Computed values

We ran GGA-PBE on Al2In [I4/mmm] (4 GPa) (remark: doubtful) and found that its density of states within about 0.2 eV of the Fermi level is 0.385 states/eV per atom.

We ran GGA-PBEsol on Pd3Fe [Pmmm] and found that its density of states within about 0.2 eV of the Fermi level is 0.786 states/eV per atom, its mean Fermi velocity is 3.691 10⁵ m/s, its spin polarisation near the Fermi level is -43.16 %, its shear modulus (Hill average) is 70.88 GPa, its Young's modulus (Hill average) is 190.1 GPa and its largest spin moment on one atom is 3.126 μB. As measured, Pd3Fe (Pm-3m) has an ordered moment of 3 μB (for Fe, neutron diffraction).

We ran GGA-PBE on Ni2Ti2GeSi3 [Pm] (-2% uniaxial deformation along [100]) and found that its density of states within about 0.2 eV of the Fermi level is 0.624 states/eV per atom, its energy relative to the unstrained cell is 2.957 meV/atom and its uniaxial stress, positive in tension is -3.114 GPa.

When Zn3Bi [I4/mmm] is calculated with PBE+D3, the density of states within about 0.2 eV of the Fermi level is 0.310 states/eV per atom and the mean Fermi velocity is 12.89 10⁵ m/s.

We ran GGA-PBEsol on Ti6BSi2 [P-62m] and found that its density of states within about 0.2 eV of the Fermi level is 0.653 states/eV per atom.

We ran SCAN on MoReTe4 [P-6m2] and found that its density of states within about 0.2 eV of the Fermi level is 0.564 states/eV per atom.

When tetragonal WSi2 [I4/mmm] is calculated with GGA-PBE, the density of states within about 0.2 eV of the Fermi level is 0.089 states/eV per atom.

We ran GGA-PBEsol on LiPd2Mn [Fm-3m] (at the lattice parameters of MnPd2Sb) and found that its density of states within about 0.2 eV of the Fermi level is 0.300 states/eV per atom, its spin polarisation near the Fermi level is -10.49 % and its largest spin moment on one atom is 4.067 μB.

When Ta2CN [P3m1] is calculated with GGA-PBE, the density of states within about 0.2 eV of the Fermi level is 0.591 states/eV per atom.

We ran GGA-PBE on CoPtSi2 [Pmc21] (+2.4% [100] uniaxial strain, lateral dimensions fixed) and found that its density of states within about 0.2 eV of the Fermi level is 0.209 states/eV per atom and its uniaxial stress, positive in tension is 5.575 GPa.

We ran PBE+D2 on ordered MnS0.5Se0.5 [P-6m2] (4 GPa) and found that its density of states within about 0.2 eV of the Fermi level is 0.710 states/eV per atom, its mean Fermi velocity is 3.090 10⁵ m/s, its spin polarisation near the Fermi level is -23.17 % and its largest spin moment on one atom is 1.985 μB.

When W2TiTa [P2/m] is calculated with AM05, the density of states within about 0.2 eV of the Fermi level is 1.139 states/eV per atom and the mean Fermi velocity is 3.902 10⁵ m/s.